Calculated properties

Task: estimate the RPBE result for Mg3InAlO6 (magnesium indium aluminum oxide) (space group R3m) (remark: doubtful: it includes the strain energy of another functional's geometry).
Answer: formation energy per atom -2.41 eV atom⁻¹

Task: estimate the PET-OMat-S+D3(BJ) (machine-learned potential) result for 4H-ZnS (space group P6_3mc).
Answer: atomic volume 19.5 Å3/atom
In experiments on ZnS (P63mc), the volume is 19.81 Å³/atom (4-layer polytype, diffraction).

Task: estimate the PET-OMAD-S (machine-learned potential) result for Mg2PbSe2S (space group Cmc2_1) (remark: without LO-TO splitting).
Answer: highest Γ-point phonon frequency 341 cm-1

Task: estimate the PBE result for Sn2Ge3SiN8 (space group Pm) (+2% (001) biaxial strain).
Answer: d_max from Sn to its first coordination shell 2.110 Å and relative change in the (001) interplanar spacing -1.362 %

Task: estimate the PBEsol result for a sheet of SnPb3S2Se2 (remark: doubtful).
Answer: IP 4.51 eV

Q: What does LDA give for rock-salt GeS (remark: doubtful: it includes the strain energy of another functional's geometry)?
A: The structural energy difference relative to the Pnma form is 17.67 meV/atom.

Q: What does PBE give for Mn2GaAl2Ge (manganese gallium aluminum germanide) (space group P4mm) (-1.6% (001) biaxial strain)?
A: The lattice parameter a is 3.811 Å, the lattice constant c is 6.080 Å, the density is 5.758 g/cm^3, the mean nearest-neighbor separation is 2.561 Å, the shortest bond length from Ga to its first coordination sphere is 2.567 Å and the d_max from Ga to its first coordination shell is 2.696 Å.

Task: estimate the PBEsol result for BaLiTeF (space group P4/nmm) (-2.4% biaxial strain in the (110) plane).
Answer: lattice parameter a 4.460 Å, lattice constant c 9.385 Å, density 5.179 g/cm^3, mean nearest-neighbor separation 2.690 Å, shortest bond length from Ba to its first coordination sphere 2.633 Å and d_max from Ba to its first coordination shell 2.633 Å